When Ni2RuZn (P4/mmm) is calculated with DFT-r2SCAN, the total magnetic moment per atom is 0.00 μB per atom.

We ran DFT-r2SCAN on Na₃Bi₂NpS₆ (No. 12) and found that its total magnetic moment per atom is 0.00 μB per atom.

We ran DFT-r2SCAN on GdIr2 (Fd-3m) and found that its total magnetic moment per atom is 2.35 μB per atom. When GdIr2 (Fd-3m) is measured, the net moment is 2.33 μB/atom (roughly, by magnetic measurements).

We ran DFT-r2SCAN on Ba₂CuZnSb₂F₁₄ (No. 15) and found that its total magnetic moment per atom is 0.05 μB per atom.